{"formula": "ordered Ba0.5Sr0.5FeC3", "sg": "Fm-3m, No. 225", "xc": "DFT-HSE06", "net magnetization [Bohr magnetons per atom]": 0.82}
{"formula": "RuLiF6", "sg": "P312, No. 149", "case": "(11-20) biaxial strain, ε_∥ = +3%, ε_⊥ = 0", "xc": "DFT-HSE06", "net magnetization [Bohr magnetons per atom]": 0.38}
{"formula": "rhombohedral FeLaO3", "xc": "optB86b-vdW", "net magnetization [Bohr magnetons per atom]": 0.68, "lab value": "FeLaO3 (orthorhombic perovskite, Pnma): saturation moment per atom = 0.0088 μB (single crystal, in a saturating field, weak ferromagnetic moment of canted antiferromagnet)"}
{"formula": "CoFe2Ge", "sg": "P4/mmm, No. 123", "case": "ε_biax = +0.5% in the (100) plane", "xc": "BEEF-vdW", "net magnetization [Bohr magnetons per atom]": 1.33, "lab value": "unstrained CoFe2Ge (F-43m): saturation moment per atom = 1.25 μB (polycrystal, 5 K, SQUID magnetometry at 5 T)"}
{"formula": "CsCl-type MnRh", "xc": "HSE12s", "net magnetization [Bohr magnetons per atom]": 2.59}
{"formula": "L12 Fe3Ge", "case": "(001) biaxial strain, ε_∥ = +1.6%, ε_⊥ = 0", "xc": "LDA+SOC", "net magnetization [Bohr magnetons per atom]": 1.58, "lab value": "unstrained Fe3Ge (Pm-3m): net moment = 1.65 μB/atom (by magnetisation measurements)"}
{"formula": "ThCr2Si2-type Ir2GdSi2", "case": "ε_biax = +2% in the (001) plane", "xc": "HSEsol", "net magnetization [Bohr magnetons per atom]": 0.00}
{"formula": "CoSnCl6", "sg": "R-3", "xc": "HSEsol", "net magnetization [Bohr magnetons per atom]": 0.38}
{"formula": "NaGdSe2", "sg": "R-3m", "xc": "WC", "net magnetization [Bohr magnetons per atom]": 1.75}
{"formula": "GdKTe2", "sg": "R-3m, No. 166", "case": "+1.6% strain along [0001], no Poisson relaxation", "xc": "DFT-PBEsol", "net magnetization [Bohr magnetons per atom]": 1.75}
{"formula": "Fe3Co2", "sg": "C2/m, No. 12", "case": "ε_biax = -2.4% in the (001) plane", "xc": "DFT-PBEsol", "net magnetization [Bohr magnetons per atom]": 2.19}
{"formula": "WVSe3Te", "sg": "P3m1, No. 156", "case": "using the NbWSe3Te cell parameters", "xc": "r2SCAN+D3(BJ)-ATM", "net magnetization [Bohr magnetons per atom]": 0.17}
{"formula": "NiPtCo2Cu2", "sg": "P4/mmm, No. 123", "xc": "AM05", "net magnetization [Bohr magnetons per atom]": 0.66}
{"formula": "CmPd2", "sg": "Fd-3m", "xc": "PBEsol+SOC", "remark": "not the ground state", "net magnetization [Bohr magnetons per atom]": 2.22}
{"formula": "Mn3Ba2As2O2", "sg": "I-4m2, No. 119", "xc": "DFT-r2SCAN", "net magnetization [Bohr magnetons per atom]": 0.53}
{"formula": "Co2ZnMg2O5", "sg": "Imm2, No. 44", "xc": "PBEsol+U", "net magnetization [Bohr magnetons per atom]": 0.60}
{"formula": "GaMn3", "sg": "Fm-3m, No. 225", "xc": "DFT-r2SCAN", "net magnetization [Bohr magnetons per atom]": 0.95, "lab value": "GaMn3 (cubic D0_3, Fm-3m): saturation moment per atom = 0.133 μB (film, 300 K, on V-buffered MgO, possible atomic disorder)"}
{"formula": "In2CoSc3", "sg": "P4/mmm, No. 123", "xc": "DFT (LDA)", "net magnetization [Bohr magnetons per atom]": 0.00}
{"formula": "Co4N", "sg": "Pm-3m", "case": "+3% biaxial strain in the (111) plane, other dimensions held", "xc": "AM05", "net magnetization [Bohr magnetons per atom]": 1.27}
{"formula": "Al2PdIr2FeTi2", "sg": "P-4m2, No. 115", "case": "ε_biax = +2% in the (001) plane", "xc": "AM05", "net magnetization [Bohr magnetons per atom]": 0.07}
{"formula": "InCoMn2", "sg": "P4mm, No. 99", "xc": "DFT (LDA)", "net magnetization [Bohr magnetons per atom]": 1.84, "lab value": "InCoMn2 (F-43m): saturation moment per atom = 0.475 μB (polycrystal, 5 K, SQUID)"}
{"formula": "Au5Cr", "sg": "Cmmm, No. 65", "case": "ε_biax = -0.75% in the (001) plane", "xc": "r2SCAN-L", "net magnetization [Bohr magnetons per atom]": 0.00}
{"formula": "PtCrS2", "sg": "R-3m, No. 166", "xc": "HSE12s", "remark": "doubtful: it relaxed to a cell whose proportions differ from the given one's by over 8%", "net magnetization [Bohr magnetons per atom]": 0.73}
{"formula": "NiPrO3", "sg": "R-3c, No. 167", "xc": "HSE12s", "net magnetization [Bohr magnetons per atom]": 0.60}